| Formula | Space group | Case | Functional | Remark | Cell volume per atom [Å³/atom] | expt. |
|---|---|---|---|---|---|---|
| SrAl2PbO6 | I-42m | - | DFT-PBEsol | - | 10.6 | - |
| TaVO5 | P21/m, monoclinic | at 10 gigapascals | DFT-PBEsol | - | 12.2 | TaVO5 (Pnma) at ambient pressure: volume 16.19 Å³/atom (diffraction) |
| Ga5AlAs6 | Cm, monoclinic | biaxially strained by -0.75% in the (001) plane | DFT-PBE | - | 23.6 | - |
| K3BiNb2O9 | P4mm, tetragonal | - | DFT-PBE | - | 13.8 | - |
| CdNiO2 | Pmmm, orthorhombic | - | PET-OMat-S (machine-learned potential) | - | 11.8 | - |
| cesium tellurium iodide (Cs2TeI6) | Fm-3m, cubic | [111] axis strained uniaxially by +2% | MACE-MPA-0+D3(BJ) (machine-learned potential) | - | 45.8 | - |
| wurtzite boron nitride | - | - | DFT-PBEsol | - | 5.9 | BN (F-43m): volume 5.91 Å³/atom (diffraction) |
| Ga7CCl12 | R-3, rhombohedral | at 8 gigapascals | DFT (LDA) | - | 17.2 | - |
| Sc3Al2InN6 | P1 | P1 order | DFT-PBEsol | - | 10.5 | - |
| FePt2Ni | Pmmm, orthorhombic | - | PET-OMat-S (machine-learned potential) | - | 13.2 | - |
| Mo3InTe3 | P63/m, hexagonal | - | DFT-PBEsol | - | 24.5 | - |
| Sc3GaP4 | Cm, monoclinic | - | DFT-PBEsol | - | 24.0 | - |
| Ga3NO3 | P63/m, hexagonal | biaxially strained by -0.5% in the (0001) plane | GFN1-xTB (tight binding) | - | 14.0 | - |
| orthorhombic germanium monosulfide | - | - | rVV10 | - | 22.2 | volume 20.54 Å³/atom (diffraction) |
| Cd6Se5Te | R3 | -1% uniaxial strain along [0001] | DFT (LDA) | - | 28.1 | - |
| CaMg4Y | P-6m2, hexagonal | biaxially strained by -0.8% in the (0001) plane | DFT-PBEsol | - | 26.0 | - |
| Fe2Co5Cu3 | P3m1, trigonal | - | DFT-PBEsol | - | 10.8 | - |
| rock-salt ThC | Fm-3m | - | DFT-r2SCAN | - | 19.3 | - |
| HfTiIr2Si4 | Pm | - | PET-MAD-S 1.6 (machine-learned potential) | - | 14.9 | - |
| LaLuAl2O6 | I-42m, tetragonal | biaxially strained by -1.2% in the (100) plane | PET-OMat-S (machine-learned potential) | - | 10.4 | - |
| Nb2CN | P4/mmm, tetragonal | - | DFT-PBE | - | 11.0 | - |
| ZrMo3Si4 | Pmm2, orthorhombic | - | PET-OMat-S (machine-learned potential) | doubtful: it relaxed to a cell whose proportions differ from the given one's by over 8% | 15.9 | - |
| W2ZrS6 | P3m1, trigonal | biaxially strained by -1% in the (0001) plane | GFN1-xTB (tight binding) | - | 18.0 | - |
| AuLi3 | P4/mmm, tetragonal | - | DFT-PBE | - | 19.7 | AuLi3 (Fm-3m): volume 15.64 Å³/atom (diffraction) |
| SnPb3SSe2Te | Pmm2, orthorhombic | - | DFT-PBEsol | - | 28.5 | - |
| AgInSn2 | P-6m2 | -1% uniaxial strain along [11-20] | DFT-PBEsol | - | 25.4 | - |
| Sr2PbNbO6 | P4/mmm, tetragonal | - | SevenNet-0 (machine-learned potential) | - | 15.2 | - |
| AgGaSeTe | Cc, monoclinic | - | DFT-PBEsol | - | 27.0 | - |
| Ta2MoCo9 | R-3m, rhombohedral | [0001] axis strained uniaxially by +0.8% | PET-OMat-S (machine-learned potential) | - | 11.9 | - |
| WTiO4 | Cmmm | +3% uniaxial strain along [001] | DFT-PBEsol | - | 10.9 | - |
| HfSiO4 | I41md | - | CHGNet 0.3.0 (machine-learned potential) | - | 10.3 | HfSiO4 (I41/amd): volume 10.73 Å³/atom (diffraction) |
| marcasite-type cobalt diarsenide | - | - | PET-OMAD-S (machine-learned potential) | - | 15.1 | CoAs2 (P21/c): volume 15.42 Å³/atom (diffraction) |